Simulation summary

Crystal & Space group & Case & Method & Remark & Result & observed \\
\hline
SnZrO3 & Pm-3m & - & DFT (PBEsol) & - & Poisson's ratio (Voigt–Reuss–Hill average) 0.301; longitudinal sound velocity vl (polycrystalline) 6.695 km/s; isotropic aggregate VS 3.570 km/s; Debye temperature (elastic) 492.7 K & - \\
Hf2Zr2C3N & R3m, no. 160 & +3% strain applied along the [0001] axis & DFT-LDA & - & near-Fermi-level density of states (DOS, window half-width ≈ 0.2 eV) 0.175 states/eV per atom; strain-induced change in total energy 14.95 meV per atom; uniaxial stress (tension positive) 13.17 GPa & - \\
zinc-blende ZnS & F-43m & - & SevenNet-l3i5 (machine-learned potential) & - & incompressibility 70 GPa & bulk modulus = 76.9 GPa (sphalerite) \\
2H-SiC & P63mc & - & r2SCAN meta-GGA & - & ΔE (vs. R3m phase) 4.17 meV per atom & - \\
Ca3AsP & Pm-3m & - & DFT (PBEsol) & - & mean atomic volume 31 Å3/atom & - \\
SrAu2 & P6/mmm, no. 191 & biaxially strained by -0.5% in the (0001) plane & DFT (PBE) & - & near-Fermi-level density of states (DOS, window half-width ≈ 0.2 eV) 0.327 states/eV per atom; ⟨vF⟩ 8.054 10⁵ m/s; strain-induced change in total energy 0.643 meV per atom; average in-plane normal stress (+ tensile, − compressive) -0.722 GPa & - \\
cubic perovskite SrCoO3 & Pm-3m, no. 221 & -3% (001) biaxial strain, out-of-plane dimension fixed & MACE-MPA-0 (machine-learned potential) & - & strain-induced change in total energy 16.05 meV per atom; average in-plane normal stress (+ tensile, − compressive) -7.926 GPa & - \\
SiGe & P3m1, no. 156 & biaxially strained by +1.6% in the (0001) plane & PET-OMAD-S (machine-learned potential) & without LO-TO splitting & maximum zone-center phonon frequency (no LO-TO splitting) 459 1/cm & Si0.5Ge0.5 (diamond-type random alloy, Fd-3m): highest zone-centre phonon = 490 cm⁻¹ (film, 300 K, Raman scattering) \\
Li2MgPb & Fm-3m & - & WC & - & calculated band gap Eg 0.0 eV & - \\
Pt2Pd2GeSi3 & Pm & -2.4% biaxial strain in the (001) plane & DFT (PBEsol) & - & mean atomic volume 15 Å3/atom & - \\
HfTiNbN3 & Imm2, no. 44 & - & DFT (PBEsol) & - & mean atomic volume 10 Å3/atom & - \\
ScLaBiFeO6 & R3 & - & DFT (PBEsol) & - & lattice parameter a 5.657 Å; unit-cell parameter c 13.83 Å; density 7.078 g cm⁻³; average nearest-neighbor distance ⟨dNN⟩ 2.073 Å & - \\
Al6N5P & P3m1 & - & PET-OMat-S (machine-learned potential) & - & Voigt–Reuss–Hill shear modulus 90.35 GPa; Young's modulus (Voigt–Reuss–Hill average) 226.6 GPa; single-crystal elastic constant C11 263.8 GPa; single-crystal elastic constant C12 81.80 GPa; single-crystal elastic constant C13 96.11 GPa; single-crystal elastic constant C33 311.4 GPa & - \\
hexagonal diamond Si & - & biaxially strained by +1.5% in the (0001) plane & optB86b-vdW & - & me* 0.28 m_e & unstrained Si (phase not stated): electron mass = 0.19 m_e (smallest effective mass) \\
SnSi5Ge6 & P3m1, no. 156 & biaxially strained by -1.5% in the (0001) plane & r2SCAN meta-GGA & - & strain-induced change in total energy 5.748 meV per atom; average in-plane normal stress (+ tensile, − compressive) -2.895 GPa & - \\
Hf2Zr3Pb & P-6m2, no. 187 & - & PET-OMat-S (machine-learned potential) & - & mean atomic volume 24 Å3/atom & - \\
Ti2Mo2CN & Cmmm, no. 65 & - & rSCAN & - & near-Fermi-level density of states (DOS, window half-width ≈ 0.2 eV) 0.680 states/eV per atom & - \\
defect chalcopyrite ZnGa2Se4 & I-4 & +2.25% shear strain between [110] and [001] & DFT (PBE) & - & hole eff. mass (directional harmonic avg.) 0.296 m_e & - \\
Ge4S2SeTe & Pm, no. 6 & biaxially strained by -1% in the (001) plane & HSE06@PBE & - & calculated direct gap Eg,dir 1.157 eV & - \\
RuCo3Si8 & R-3m & at 4 GPa & DFT (PBEsol) & - & mean atomic volume 13 Å3/atom & - \\
CuIn2GeO6 & P-6m2, no. 187 & - & DFT-LDA & - & lattice parameter a 3.396 Å; unit-cell parameter c 11.39 Å; density 6.741 g cm⁻³; average nearest-neighbor distance ⟨dNN⟩ 1.932 Å & - \\
TeMoO6 & P4/mmm, no. 123 & - & r2SCAN+rVV10 & - & calculated direct gap Eg,dir 1.274 eV & - \\
AlBN2 & R3m, no. 160 & biaxially strained by -1% in the (0001) plane & DFT (PBEsol) & - & strain-induced change in total energy 3.162 meV per atom; average in-plane normal stress (+ tensile, − compressive) -6.053 GPa & - \\
L12 PdAu3 & Pm-3m & - & PET-OMat-S (machine-learned potential) & without LO-TO splitting & maximum zone-center phonon frequency (no LO-TO splitting) 157 1/cm & - \\